Calculated properties

[DFT-PBEsol] alpha-Al, ε_biax = +2% in the (001) plane (remark: doubtful): energy relative to the unstrained cell = 7.551 meV/atom
[CHGNet 0.3.0 (machine-learned potential)] PbSb2O6-type SrSb2O6 in P-31m, ε_biax = -1.5% in the (0001) plane: energy relative to the unstrained cell = 4.303 meV/atom, mean in-plane stress, positive in tension = -2.962 GPa
[DFT (LDA)] BaHfAg2Sb4 in P4mm: volume = 24.6 Å³ per atom
[optB88-vdW] In2SeS, two-dimensional (2D) nanosheet, ε_biax = +1.5% in plane: electron effective mass = 0.20 electron masses
[DFT-PBE] beta-Ag8SnSe6, ε_biax = -1.5% in the (001) plane: lattice constant a = 7.982 Å, lattice constant b = 7.809 Å, lattice constant c = 11.49 Å, density = 6.751 g/cm³, mean distance to the nearest neighbour = 2.603 Å, shortest distance from Se to its first shell of neighbours = 2.547 Å; vs expt.: Ag8SnSe6 (β', Pmn21): a = 11.07 Å (298 K, on the paper's own axes); unstrained Ag8SnSe6 (Pmn21): density = 7.01 g/cm³ (298 K, directly measured density)
[rev-vdW-DF2] RuNbSe4 in P-6m2: density = 6.753 g/cm³, mean distance to the nearest neighbour = 2.553 Å, lattice constant a = 3.443 Å, lattice constant c = 12.22 Å, mean distance from the Ru site to its 6 nearest neighbours = 2.502 Å
[MACE-MPA-0 (machine-learned potential)] InAlBN3 in P3m1: elastic constant C11 = -6640 GPa, elastic constant C12 = 6998 GPa, elastic constant C13 = 95.01 GPa, elastic constant C33 = 387.3 GPa, elastic constant C44 = -124.9 GPa
[DFT (r2SCAN)] C54-TiSi2, ε_biax = +0.5% in the (001) plane: density of states within about 0.2 eV of the Fermi level = 0.343 states/eV per atom
[SevenNet-0 (machine-learned potential)] HfSnO4 in P-4m2: volume = 11.7 Å³ per atom
[PBE+D3(BJ)] TiSnSe4 in P-3m1: density of states within about 0.2 eV of the Fermi level = 0.209 states/eV per atom
[DFT-PBE] LaMn2Pt2As6 in C2/c: volume = 19.2 Å³ per atom
[DFT (LDA)] HfMoCAs in P3m1: density of states within about 0.2 eV of the Fermi level = 0.457 states/eV per atom, mean Fermi velocity = 3.395 10⁵ m/s
[DFT-PBE] skutterudite LaOs4Sb12, 6 GPa: calculated band gap = 0.00 eV; vs expt.: LaOs4Sb12 (filled skutterudite, Im-3) at ambient pressure: band gap = 0 eV (a metal, no gap)
[PET-OMat-S (machine-learned potential)] ferberite (FeWO4), uniaxial strain ∥ [001]: -2%: energy relative to the unstrained cell = 2.528 meV/atom, uniaxial stress, positive in tension = -3.451 GPa
[PBE+U] LaYV2O6 in Pmn21, +4.5% shear strain between [001] and [100]: largest spin moment on one atom = 1.804 μB
[DFT-PBE] Ba3TaTi2O9 in P4/mmm, -1.5% uniaxial strain along [100]: magnetic moment = 0.03 μB per atom
[DFT (LDA)] WTiO4 in Cmmm, uniaxial strain ∥ [001]: +2.25%: density of states at the Fermi level = 0.570 states/eV per atom, energy relative to the unstrained cell = 4.843 meV/atom, uniaxial stress, positive in tension = 6.558 GPa
[DFT (r2SCAN)] MnSnTa2O8 in C2/m: largest spin moment on one atom = 4.420 μB
[DFT-PBE] WSeTe, two-dimensional (2D) nanosheet, ε_biax = +0.8% in plane (remark: doubtful): electron affinity = 4.04 eV
[DFT (LDA)] hunchunite (Au2Pb), ε_biax = +1.2% in the (110) plane: volume = 20.8 Å³ per atom; vs expt.: unstrained Au2Pb (Fd-3m): volume = 20.75 Å³/atom (diffraction)
[PET-OMat-S (machine-learned potential)] La3FeAl2O9 in P4/mmm: lowest optical phonon at the zone centre (negative if imaginary) = 71.54 cm⁻¹
[MACE-MPA-0 (machine-learned potential)] TaNb3O8 in Pmmm: volume = 12.2 Å³ per atom
[DFT-PBEsol] MgZnO2 in P3m1, ε_biax = -3% in the (0001) plane: lowest optical phonon at the zone centre (negative if imaginary) = 113.6 cm⁻¹, mean electronic relative permittivity = 3.759
[DFT (r2SCAN)] TaNbC2 in C2/m, ε = +1.6% along [001], all other strain components zero: mean distance to the nearest neighbour = 2.238 Å, shortest distance from Ta to its first shell of neighbours = 2.227 Å, longest distance from Ta to its first shell of neighbours = 2.256 Å
[DFT-PBEsol] pyrochlore In2Ge2O7, 4.5 GPa: lattice constant a = 9.700 Å, density = 7.086 g/cm³, mean distance to the nearest neighbour = 1.941 Å, shortest distance from In to its first shell of neighbours = 2.100 Å, longest distance from In to its first shell of neighbours = 2.100 Å, change in volume = -1.997 %
[MACE-MPA-0 (machine-learned potential)] L11 NiCu in R-3m: lowest optical phonon at the zone centre (negative if imaginary) = 120.6 cm⁻¹
[DFT-PBEsol] SnSi3Ge4 in P3m1, ε_biax = -1% in the (11-20) plane: lattice constant a = 3.987 Å, lattice constant c = 13.07 Å, density = 4.520 g/cm³, mean distance to the nearest neighbour = 2.412 Å, shortest distance from Sn to its first shell of neighbours = 2.509 Å, longest distance from Sn to its first shell of neighbours = 2.564 Å
[PET-OMat-S+D3(BJ) (machine-learned potential)] NaInS2 in R-3m, ε_biax = +2.4% in the (0001) plane, all other strains zero: energy relative to the unstrained cell = 10.11 meV/atom, mean in-plane stress, positive in tension = 3.120 GPa
[vdW-DF2] Hf5N5O2 in C2/m, uniaxial strain ∥ [010]: -1%: calculated band gap = 0.00 eV
[HSE06@PBE] Pb3ZrSn2O9 in Pmm2, ε_biax = -0.5% in the (001) plane: calculated smallest direct gap = 3.380 eV
[DFT (r2SCAN)] ZrVC2 in P4/mmm: density of states at the Fermi level = 0.486 states/eV per atom, mean Fermi velocity = 4.084 10⁵ m/s
[DFT-PBEsol] cubic CsPbF3 in Pm-3m, +1% uniaxial strain along [001], other dimensions held: mean distance to the nearest neighbour = 2.606 Å, shortest distance from Pb to its first shell of neighbours = 2.402 Å, longest distance from Pb to its first shell of neighbours = 2.426 Å